First-principles data

Formula, Space group, System, Method, Remark, Result, measured
Cs2 F6 Li1 N1, Fm-3m, under an applied pressure of 3 GPa, GW (G₀W₀@PBEsol), -, computed electronic band gap 5.07 eV, -
C1 Mn4, Pm-3m, with the lattice vectors of Mn4N, PBEsol, doubtful, bulk modulus 259 GPa, -
C2H5PO2, P1, under an applied pressure of 4 GPa, LDA, -, V/N 7.4 Å³/atom, -
Al3 In5 P4 Sb4, R3m, -0.8% (0001) biaxial strain, r2SCAN, -, V/N 27.8 Å³/atom, -
chromia (Cr2O3), Immm, parallel spins, WC, -, maximum atom-resolved spin moment 2.802 μ_B, "Cr2O3 (R-3c): ordered moment = 2.76 μB (for Cr, extrapolated to 0 K)"
Hf2CoIn, P4/mmm, spins ferromagnetic, PBEsol, -, average DOS within approximately ±0.4 eV of the Fermi level 0.928 states/eV per atom; near-EF spin polarization 1.50 %; maximum atom-resolved spin moment 0.746 μ_B, -
tetragonal silver gallium sulfide, -, -0.8% (110) biaxial strain, RS-DDH, -, computed electronic band gap 2.21 eV, "unstrained AgGaS2 (I-42d): band gap = 2.7 eV (300 K, thermal gap)"
MgCd5Te6, C222, -, r2SCAN, -, V/N 35.0 Å³/atom, -
Y8Te3Se, Amm2, -, PBEsol, -, density ρ 6.360 g cm⁻³; nearest-neighbor distance averaged over all atoms 3.034 Å; cell parameter a 6.027 Å; unit cell dimension b 6.027 Å; length of lattice vector c 16.86 Å; average distance from the Y site to its first coordination shell 3.086 Å, -
Cd4La3YPd8, R-3m, -, PBEsol+SOC, -, average DOS within approximately ±0.4 eV of the Fermi level 0.486 states/eV per atom, -
Ba2 La1 O6 Ru1, R-3, -, r2SCAN, -, magnetic moment 0.30 Bohr magnetons per atom, -
La3 Ru1 Sn1, Pm-3m, under an applied pressure of 2 GPa, HSE06, -, V/N 31.0 Å³/atom, -
K2 O6 Ta1 Zr1, Fm-3m, -, PBEsol, -, average DOS within approximately ±0.2 eV of the Fermi level 0.515 states/eV per atom; G_VRH 93.98 GPa; polycrystalline Young's modulus (Hill) 237.3 GPa; C11 368.1 GPa; C12 66.02 GPa; C44 67.74 GPa, -
RuFe2ZnC, P4/mmm, +1.2% uniaxial strain along [001], PBEsol, -, computed electronic band gap 0.00 eV, -
Co1 Nb1 Ta2 Zr2, C2/m, -, PBEsol+DMFT, -, maximum long-time d-shell magnetic moment in the paramagnetic phase 0.163 μ_B; instantaneous d-shell moment (maximum over sites) 1.751 μ_B; effective mass enhancement 1.114, -
tetragonal tungsten monoboride, -, "+1% biaxial strain in (110), no Poisson relaxation", PBEsol, -, average DOS within approximately ±0.2 eV of the Fermi level 0.307 states/eV per atom; energy difference ΔE with respect to the unstrained lattice 5.378 meV/atom; average of the two in-plane principal stresses (tension taken as positive) 8.363 GPa, -
NbMoCo, P3m1, -, r2SCAN, -, heat of formation 0.34 eV per atom, -
Al1 Cd1 Pt2, P4/mmm, -, SevenNet-l3i5 (machine-learned potential), -, heat of formation -0.78 eV per atom, -
Ba1 Cu4 Se3, Cmcm, +1.5% (100) biaxial strain, SevenNet-0 (machine-learned potential), -, V/N 20.8 Å³/atom, -
Ag1 Al1 Cu1 Ti1, F-43m, -, MS1, -, V/N 14.9 Å³/atom, -
Al2 As5 Ga2 In3 Sb2, Cm, -, AK13, -, harmonic mean of the directional hole effective masses 0.181 mₑ, -
Fe2 Ni2 Pd1 Pt1, P4/mmm, -, PET-OMat-S (machine-learned potential), -, V/N 12.8 Å³/atom, -
MnP-type PdSn, -, "+1.5% uniaxial deformation along [100], cell otherwise fixed", PET-MAD-S 1.6 (machine-learned potential), -, energy difference ΔE with respect to the unstrained lattice 1.864 meV/atom; axial stress under uniaxial loading (tensile positive) 2.010 GPa, -
C1 Ge3 Si2, P3m1, under uniaxial strain of +3% in the [0001] direction, rSCAN, -, average DOS within approximately ±0.4 eV of the Fermi level 0.134 states/eV per atom, -
Ag1 Hf1 Si2, P4/nmm, -, MS0, -, heat of formation -0.18 eV per atom, -
perovskite SrVO3, -, -, HSE06, -, V/N 11.0 Å³/atom, volume = 11.33 Å³/atom (diffraction)
arsenic dioxide (AsO2), Pmna, -, r2SCAN-L, -, average DOS within approximately ±0.4 eV of the Fermi level 0.026 states/eV per atom, -
Ru3 W1, Imm2, -, PET-OMat-S (machine-learned potential), -, minimum optical phonon frequency ω_min at the Γ point (imaginary modes negative) 101.3 1/cm, -
silicon (Si), Ia-3, "+3.6% uniaxial deformation along [001], cell otherwise fixed", HSE06, -, energy difference ΔE with respect to the unstrained lattice 13.90 meV/atom; axial stress under uniaxial loading (tensile positive) 6.792 GPa, -
Mn3Fe3Pt2Ni4, P2/m, -, SevenNet-l3i5 (machine-learned potential), doubtful: it relaxed to a cell whose proportions differ from the given one's by over 8%; without LO-TO splitting, maximum zone-center phonon frequency (no LO-TO splitting) 358 1/cm, -
silver thiophosphate (Ag3PS4), Pmn21, "+2.25% shear, axes [001] and [010]", PBEsol, -, harmonic mean of the directional hole effective masses 0.783 mₑ; energy difference ΔE with respect to the unstrained lattice 0.435 meV/atom; shear stress component 0.297 GPa, -
Al2 Ir1 Rh3 W2, Fmm2, -, HSE06, -, computed electronic band gap 0.00 eV, -